Benchmark for SrMn2Ge2 (I4/mmm)

### Debye temperature
| source | value | notes |
|---|---|---|
| r²SCAN | 361 K | calculated |
| measured | 346 K | polycrystal, calorimetric, linear Cp/T vs T^2 fit below 4 K |

### Lattice constant a
| source | value | notes |
|---|---|---|
| r²SCAN | 4.336 Å | calculated |
| measured | 4.3 Å | - |
| measured | 4.305 Å | 295 K, powder X-ray diffraction |

### Lattice constant c
| source | value | notes |
|---|---|---|
| r²SCAN | 11.12 Å | calculated |
| measured | 10.929 Å | 295 K, powder X-ray diffraction |
| measured | 10.91 Å | - |